First-principles data

- α-WO3 [P4/ncc, No. 130]: r2SCAN (remark: doubtful: it includes the strain energy of another functional's geometry) formation energy -2.25 eV/atom [experiment: WO3 (P21/c): formation enthalpy = -842.9 kJ/mol]
- ZrMoN2 [P-6m2], +1% biaxial strain in the (10-10) plane: PBEsol density of states within about 0.2 eV of the Fermi level 0.500 states/eV per atom, energy relative to the unstrained cell 3.136 meV/atom, mean in-plane stress, positive in tension 4.863 GPa
- TaHf2C3 [P-3m1, No. 164]: PET-MAD-S 1.6 (machine-learned potential) bulk modulus 234 GPa
- SrPbAsBr [Pmm2, No. 25]: PBE+D3+SOC (remark: doubtful) electron effective mass 0.97 m_e
- Ge5SiN8 [R-3m], -2.4% uniaxial strain along [1-100]: r2SCAN electron effective mass 0.36 m_e
- Pb2TiNbO6 [P4/mmm, No. 123], at 2.5 GPa: r²SCAN+rVV10 density of states within about 0.2 eV of the Fermi level 0.229 states/eV per atom
- SnGe9 [Imm2, No. 44], +1.6% uniaxial strain along [001]: LDA volume 23.9 Å³/atom
- SnSiO4 [P321]: PBEsol hole mass (harmonic mean over directions) 1.526 m_e
- In4AsSb3 [P-4m2, No. 115]: SevenNet-l3i5 (machine-learned potential) lowest optical phonon at the zone centre (negative if imaginary) 30.80 cm⁻¹
- Na3LiS4 [P-3m1, No. 164], +1.2% biaxial strain in the (0001) plane: HSE06@PBE theoretical band gap 2.44 eV
- CdZn2Se3 [P3m1, No. 156]: Stillinger-Weber (force field) volume 24.3 Å³/atom
- ZnSiN2 [R3m, No. 160]: PET-OMat-S (machine-learned potential) (remark: without LO-TO splitting) highest zone-center phonon 986 cm-1
- hexagonal MoTe2, -1.5% biaxial strain in the (0001) plane: optB88-vdW theoretical band gap 0.75 eV [experiment: unstrained MoTe2 (2H, P63/mmc): band gap = 1.0 eV]
- HfSi2C3 [Cmc21, No. 36]: PET-OMAD-S (machine-learned potential) formation energy -0.18 eV/atom
- TlAlSSe [R3m], on the lattice of TlGaSSe: PBEsol (remark: without LO-TO splitting) highest zone-center phonon 350 cm-1
- Al2SeS [P-6m2, No. 187]: PBE+D3(BJ) (remark: without LO-TO splitting) highest zone-center phonon 483 cm-1